Computed values

PET-OMAD-S (machine-learned potential) predicts that MgCdZn2S4 (I-42m) has an atomic volume of 21.3 Å^3/atom. DFT-PBEsol gives cobalt lithium zinc germanide (Co₈Li₃ZnGe₄) (I4/mmm) an atomic volume of 11.1 Å^3/atom. PET-OMat-S (machine-learned potential) predicts that ordered Mg₀.₄Hg₀.₂Zn₀.₄Se (R3m) has an atomic volume of 26.3 Å^3/atom. DFT-r2SCAN predicts that TiCo₃ intermetallic (I4/mmm) (remark: doubtful) has an atomic volume of 11.8 Å^3/atom. Experiment gives TiCo3 (Pm-3m) a volume of 11.38 Å³/atom (diffraction). DFT-r2SCAN predicts that barium niobium oxide (Ba₅Nb₄O₁₅) (P-3m1) has an atomic volume of 14.4 Å^3/atom. Measurements on it find a volume of 14.28 Å³/atom (298 K, diffraction). DFT-r2SCAN gives yttrium disulfide (P-1) an atomic volume of 23.0 Å^3/atom. PET-MAD-S 1.6 (machine-learned potential) gives CsRbF4 (Cmmm) an atomic volume of 20.5 Å^3/atom. SevenNet-l3i5 (machine-learned potential) gives SnGe3SSe3 (Pm) an atomic volume of 25.0 Å^3/atom. DFT (LDA) predicts that ordered W₀.₅Mo₀.₅S₀.₅Te₁.₅ (P2₁/m) has an atomic volume of 22.7 Å^3/atom. DFT-PBEsol predicts that Ba3Al4 (Immm) has an atomic volume of 33.7 Å^3/atom. DFT-PBEsol gives VMo3Ru12 (Imm2) an atomic volume of 13.7 Å^3/atom. SevenNet-0 (machine-learned potential) gives Mn3CuIn4 (I4/mmm) (remark: not the ground state) an atomic volume of 17.8 Å^3/atom. DFT-PBEsol predicts that Mg3Zn2STe4 (Cm) has an atomic volume of 29.0 Å^3/atom. DFT-r2SCAN gives ordered Mn₂CoSi₀.₇₅Ge₀.₂₅ (P-43m) (remark: doubtful) an atomic volume of 11.4 Å^3/atom. DFT-PBEsol predicts that TiWCo₃Pt₃ intermetallic (P-4m2) has an atomic volume of 13.3 Å^3/atom. DFT-r2SCAN gives potassium astatide (Fm-3m) an atomic volume of 48.2 Å^3/atom. r²SCAN+rVV10 gives nickel palladium silicide (NiPdSi) (P-62m) an atomic volume of 12.5 Å^3/atom. DFT-PBEsol predicts that Ir₅Co intermetallic (P2/m) has an atomic volume of 13.5 Å^3/atom. DFT-r2SCAN gives Zr₂Zn₃Al₂Sn intermetallic (F222) an atomic volume of 17.4 Å^3/atom. DFT-r2SCAN predicts that ordered Cs₀.₅Rb₁.₅K₀.₅Na₀.₅As (P3m1) has an atomic volume of 39.5 Å^3/atom. PET-OMat-S (machine-learned potential) gives InAlGa2SbAs3 (Pmm2) an atomic volume of 26.8 Å^3/atom. DFT-PBEsol gives SnGe5Se3TeS2 (Cm) an atomic volume of 22.5 Å^3/atom. r²SCAN+rVV10 predicts that ordered Cs₀.₇₅Rb₀.₂₅ScS₂ (R3m) has an atomic volume of 25.2 Å^3/atom. DFT-r2SCAN predicts that yttrium nickelate (Pnma) has an atomic volume of 10.5 Å^3/atom. DFT-r2SCAN gives Mg2CdHg2Te5 (C222) an atomic volume of 34.7 Å^3/atom. PET-MAD-S 1.6 (machine-learned potential) gives Zr4ZnSb (P4/mcc) an atomic volume of 21.6 Å^3/atom. DFT-PBEsol gives InSn₅GaBi intermetallic (P4/mmm) an atomic volume of 25.8 Å^3/atom. PET-MAD-S 1.6 (machine-learned potential) gives ordered Zr₀.₅Ti₀.₅Ta₆W (Fm-3) an atomic volume of 18.2 Å^3/atom. rev-vdW-DF2 predicts that ordered SnZnTe₁.₂₅Se₀.₇₅ (Cmm2) has an atomic volume of 29.6 Å^3/atom. DFT-r2SCAN predicts that Co₃CSn (R-3m) has an atomic volume of 11.2 Å^3/atom. PET-MAD-S 1.6 (machine-learned potential) predicts that Sr₆N₂BiSb (Fm-3m) has an atomic volume of 28.1 Å^3/atom. SevenNet-l3i5 (machine-learned potential) predicts that H₈N₂ClF (F-43m) has an atomic volume of 8.3 Å^3/atom.